* triclinic HfZrTiTe₅S (space group P1): r2SCAN+D3(BJ) volume 28.7 Å³ per atom
* hexagonal Ti-In-Al compound Ti₃In₃Al₂ (space group P6̄2m): SevenNet-l3i5 (machine-learned potential) volume 18.7 Å³ per atom
* rhombohedral beryllium mercury zinc telluride BeHg₂Zn₂Te₅ (space group R3m): DFT-HSE06 volume 30.1 Å³ per atom
* monoclinic Zr₆Al₃CN₂ (space group C2/m): PET-OMAD-S (machine-learned potential) volume 16.4 Å³ per atom
* tetragonal Ta-W-Al compound Ta₂WAl (space group P4/mmm): optB88-vdW volume 17.0 Å³ per atom
* rhombohedral barium zirconium sulfide BaZrS₃ (space group R3̄c): DFT-r2SCAN volume 25.2 Å³ per atom
* luzonite-type InGa3P4 (space group P-43m): WC volume 21.5 Å³ per atom
* monoclinic Ti-Nb-W-Al compound Ti₄NbWAl₆ (space group C2/m): DFT-r2SCAN volume 15.9 Å³ per atom
* rhombohedral calcium magnesium selenide CaMgSe₂ (space group R3̄m): DFT-PBEsol volume 22.7 Å³ per atom
* Zn4SSe2Te (space group R3m): Stillinger-Weber (force field) volume 23.7 Å³ per atom
* Cd3SnSe4 (space group I-42m), -1% uniaxial strain along [100]: DFT-PBEsol volume 30.2 Å³ per atom
* monoclinic BAl₃P₂Sb₂ (space group Cm): HSEsol+SOC volume 21.5 Å³ per atom
* rhombohedral ordered Sn₀.₄Ge₀.₂Si₀.₄ (space group R3̄m): DFT (LDA) volume 25.6 Å³ per atom
* rhombohedral cesium thallium fluoride Cs₃TlF₄ (space group R3m), -1% biaxial strain in the (0001) plane: optB88-vdW volume 24.9 Å³ per atom
* Ag2Ni3Zn (space group P4/mmm): HISS+SOC (remark: doubtful: it relaxed to a cell whose proportions differ from the given one's by over 8%) volume 13.1 Å³ per atom
* hexagonal titanium tantalum nitride TiTa₃N₄ (space group P6̄m2): DFT (LDA) volume 10.2 Å³ per atom
* GaAlAsSb (space group Pmm2), -1.5% biaxial strain in the (001) plane: LAK volume 26.7 Å³ per atom
* KAgO2 (space group C2/c): PET-OMat-S (machine-learned potential) volume 20.8 Å³ per atom
* monoclinic ordered In₀.₅Ga₀.₅O (space group C2/c): DFT-r2SCAN volume 16.6 Å³ per atom
* Ra2AuInO4 (space group P4/mmm), -0.75% biaxial strain in the (110) plane: DFT-r2SCAN volume 18.9 Å³ per atom
* tetragonal platinum palladium germanide PtPdGe₄ (space group P4/mmm): PET-OMAD-S (machine-learned potential) volume 17.9 Å³ per atom
* rhombohedral Cs₂PbSeSO₈ (space group R3m): DFT-r2SCAN volume 17.4 Å³ per atom
* orthorhombic lanthanum nickel oxide LaNiO₃ (space group Imma): SevenNet-0 (machine-learned potential) volume 11.7 Å³ per atom; vs expt.: LaNiO3 (R-3c): volume = 11.30 Å³/atom (diffraction)
* orthorhombic C₃S₂ (space group Cmce), at 0.5 GPa: PET-OMAD-S+D3(BJ) (machine-learned potential) (remark: doubtful: it relaxed to a cell whose proportions differ from the given one's by over 8%) volume 17.1 Å³ per atom
* hexagonal francium yttrium telluride FrYTe₂ (space group P6₃/mmc): HISS volume 40.2 Å³ per atom
* tetragonal Cu₂FeSiS₄ (space group I4̄2m): DFT-HSE06 (remark: not the ground state) volume 18.4 Å³ per atom
* L12 FePd₃, +4.5% biaxial strain in the (110) plane: DFT-r2SCAN volume 15.2 Å³ per atom
* SrCdOSe (space group P63mc): r2SCAN+rVV10 volume 22.7 Å³ per atom
* Na4Zr2Se3S3 (space group Cm): PET-OMat-S+D3(BJ) (machine-learned potential) volume 22.7 Å³ per atom
* ZnY2ScN (space group P4/mmm): DFT-PBEsol volume 19.5 Å³ per atom
* Cu2CdSnS2Se2 (space group C2): DFT-HSE06 volume 23.1 Å³ per atom
* monoclinic Hg₃SSe₂ (space group C2/c): r2SCAN+rVV10 volume 26.1 Å³ per atom